Simulation summary

Within r²SCAN shifted to the HSE06 gap with spin–orbit coupling, NaPbScCl6 [P-31c] is found to have an onset of direct absorption at 1 per μm of 4.91 eV, a calculated onset above band gap of 0.01 eV, an onset of direct absorption at 10 per μm of 4.91 eV, a direct absorption at 589 nm of 0.00 per μm and an efficiency of an ideal solar cell 0.5 μm thick by direct absorption of 0.0 %.
Within DFT-r2SCAN, Y3ScRh4 [P4/mmm] is found to have an electrons per atom (filled shells, Y 4d) of 2.0, a band centre from the Fermi level (filled shells, Y 4d) of -2.58 eV, an electrons per atom (filled shells, Sc 3d) of 1.7, a band centre from the Fermi level (filled shells, Sc 3d) of -2.54 eV, an electrons per atom (filled shells, Rh 4d) of 8.4 and a band centre from the Fermi level (filled shells, Rh 4d) of -2.56 eV.
ErMnO3 [Pnma] was studied in DFT-HSE06 (remark: 4f levels left out), where its calculated band gap equals 1.9 eV. Measurements on ErMnO3 (P63cm) find an optical gap of 1.35 eV (powder, absorption edge).
Zr6FeP2 [P-62m] was studied in DFT-r2SCAN, where its mean Bader charge (Zr) equals 0.99 e, its mean Bader charge (Fe) equals -1.98 e and its mean Bader charge (P) equals -1.98 e.
LiCuMgS2 [Pccm] was studied in DFT-r2SCAN, where its electron density of states mass equals 0.43 m_e, its effective density of conduction states at 300 K equals 7.1e+18 per cm³, its distance to the next conduction band equals 0.10 eV, its hole mass equals 1.5 m_e, its hole density of states mass equals 2.6 m_e and its effective density of valence states at 300 K equals 1e+20 per cm³.
Within DFT-r2SCAN, Ti6Rh5Pt [Immm] is found to have a sizes of spin moments (with spin-orbit coupling, Ti) of 0.38 μB.
CaHg4F12 [I4/mmm] was studied in DFT-r2SCAN, where its electrons per atom (filled shells, Hg 5d) equals 9.7, its band centre from the Fermi level (filled shells, Hg 5d) equals -4.56 eV, its electrons per atom (filled shells, F 2p) equals 5.7 and its band centre from the Fermi level (filled shells, F 2p) equals -2.66 eV.
Within r²SCAN+rVV10, MnSb4 [C2/m] is found to have a largest spin moment within a sphere of 3.82 μB.
Pu2F5 [C2/c] was studied in r²SCAN+U, where its sizes of spin moments (with spin-orbit coupling, Pu) equals 4.68 μB.
Within DFT-r2SCAN, SrNiAu11 [C2/m] is found to have a states at Fermi level with spin-orbit coupling of 0.32 per eV per atom.
Within DFT-r2SCAN, ZnVAsO6 [P-31c] is found to have an electron density of states mass of 1.5 m_e, an effective density of conduction states at 300 K of 4.8e+19 per cm³, a distance to the next conduction band of 0.00 eV, a hole mass of 2.2 m_e, a hole density of states mass of 9.9 m_e and an effective density of valence states at 300 K of 7.8e+20 per cm³.
In2SBr [C2/m] was studied in r²SCAN+rVV10, where its energy above hull equals 47 meV/atom, its cohesive energy equals 3.14 eV/atom and its density equals 4.82 g/cm³.
Within r²SCAN+U, tetragonal BiCoO3 [P4mm] is found to have an electrons per atom (filled shells, O 2p) of 5.0 and a band centre from the valence band top (filled shells, O 2p) of -2.71 eV.
Within DFT-r2SCAN, Pt2Cu2Ge [R-3m] is found to have a unscreened plasma energy of free electrons of 5.84 eV, a least unscreened plasma energy over polarisations of 4.39 eV, a lowest plasmon of 14.24 eV, a plasmonic quality −ε1/ε2 at 633 nm of 0.47, a sunlight absorbed by an opaque piece of 40 % and a daylight through a 10 nm film of 33 %.
CaCe2PN5 [I4/mcm] was studied in DFT-r2SCAN, where its electrons per atom (filled shells, N 2p) equals 4.1 and its band centre from the valence band top (filled shells, N 2p) equals -2.80 eV.
Sc3Zn7Al2 [R-3m] was studied in DFT-r2SCAN, where its log moment slope with log volume equals 0.19 and its hydrostatic bulk modulus equals 92.1 GPa.